Q: What does r²SCAN+rVV10 give for Zn4MnTe5 (space group I-4)?
A: The magnetic moment is 0.00 Bohr magnetons per atom.

Q: What does r²SCANh give for InSbO4 (space group P-421m)?
A: The magnetic moment is 0.00 Bohr magnetons per atom.

Q: What does HSE06+D3 give for Zn3MnO4 (space group P3m1)?
A: The cell volume per atom is 11.9 A^3/atom.

Task: estimate the r²SCAN+U result for MnFeVO4 (space group P4122).
Answer: cell volume per atom 11.0 A^3/atom

Q: What does r²SCAN+U+rVV10 give for MnNbBr4Cl2 (space group C2)?
A: The cell volume per atom is 27.9 A^3/atom.

Task: estimate the r²SCAN+U with independent particles and HSE06's gap result for ZrVF6 (space group Fm-3m) (gap: HSE06, wavelength: 589, thickness: 500).
Answer: independent-particle electronic dielectric constant 2.32

Q: What does r²SCAN+U+rVV10 give for MnThBr6 (space group R3)?
A: The cell volume per atom is 33.1 A^3/atom.

Q: What does r²SCAN give for W2FeCoSi2 (space group Ama2)?
A: The cell volume per atom is 12.3 A^3/atom.

Q: What does r²SCAN give for Li2PtH2 (space group I4/mmm)?
A: The density is 7.07 g/cc, the ΔE vs. competing phases is -30 meV per atom and the total density of states (TDOS) at EF is 0.09 per eV per atom.

Task: estimate the HSE result for Li2SiH6 (space group P-31m).
Answer: cell volume per atom 7.7 A^3/atom

Q: What does GGA-PBE give for TaOsGe (space group Pnma)?
A: The cell volume per atom is 15.8 A^3/atom.

Q: What does r²SCAN give for AuGa2Te4 (space group I4/m)?
A: The cell volume per atom is 30.6 A^3/atom.

Q: What does r²SCAN give for LiScSiO4 (space group I-4)?
A: The magnetic moment is 0.00 Bohr magnetons per atom.

Task: estimate the r²SCAN result for NaFe2PN4 (space group Pmn21).
Answer: density 4.11 g/cc, ΔE vs. competing phases 51 meV per atom and cohesive energy of the solid 4.54 eV per atom

Task: estimate the r²SCAN result for Ag2Sr(CO3)2 (space group R-3m).
Answer: formation energy -1.47 eV per atom

Q: What does r²SCAN+rVV10 give for Sr3Ge2O4Se3 (space group R3m)?
A: The formation energy is -2.16 eV per atom.

Task: estimate the r²SCAN result for TlTaWO6 (space group Imma).
Answer: theoretical minimum direct band gap 3.40 eV

Task: estimate the G₀W₀@HSE06 result for BaBiF6 (space group C2) (start: HSE06).
Answer: min. Eg^dir (G0W0, HSE06 start) 4.23 eV and G0W0 offset of the lowest direct gap above the band gap (HSE06 starting point) 0.13 eV

Task: estimate the r²SCAN+rVV10 result for RbKCrBr4 (space group P21).
Answer: maximum local magnetic moment 3.54 Bohr magnetons, saturation magnetization 0.00 T and lowest energy among non-FM spin configurations, referenced to FM -1 meV per magnetic atom

Task: estimate the r²SCAN result for Ti3VC2Sb2 (space group P3m1).
Answer: cell volume per atom 14.5 A^3/atom

Task: estimate the r²SCAN result for Na3ScIr2O9 (space group C2/c).
Answer: density 6.25 g/cc, ΔE vs. competing phases 13 meV per atom and cohesive energy of the solid 4.75 eV per atom

Task: estimate the r²SCAN+rVV10 result for ordered Hg0.75Cd0.25Te (space group Amm2).
Answer: magnetic moment 0.00 Bohr magnetons per atom

Task: estimate the GGA-PBE result for TiNbMo (space group Fmm2).
Answer: formation energy -0.03 eV per atom

Task: estimate the r²SCAN result for BaEu2(BO3)2 (space group C2).
Answer: formation energy -2.93 eV per atom

Q: What does r²SCAN give for Ta2Ni2Os (space group I4/mmm)?
A: The bulk elastic modulus is 270 GPa.

Task: estimate the r²SCANh result for HfOF2 (space group Pnma).
Answer: theoretical energy gap 6.87 eV

Task: estimate the r²SCAN result for Cu2AlBS4 (space group I-4).
Answer: ΔE vs. competing phases 12 meV per atom

Q: What does r²SCAN+U give for NiFeF6 (space group P21/c)?
A: The magnetic moment is 0.00 Bohr magnetons per atom.

Task: estimate the r²SCAN result for U2ReOs2 (space group Cmcm).
Answer: cell volume per atom 17.4 A^3/atom

Task: estimate the r²SCAN result for ordered Hf0.5Zr0.5NiP (space group P-3m1).
Answer: cell volume per atom 14.5 A^3/atom

Task: estimate the r²SCAN result for Li2SiF6 (space group P-31m).
Answer: r2SCAN-calculated ε_inf 2.00

Q: What does PBEsol, at 300 K with vibrations give for rocksalt RbCl (space group Fm-3m)?
A: The PBEsol volume at 300 K including vibrational effects is 36.30 A^3/atom.
As measured, it has a volume of 35.63 Å³/atom (diffraction).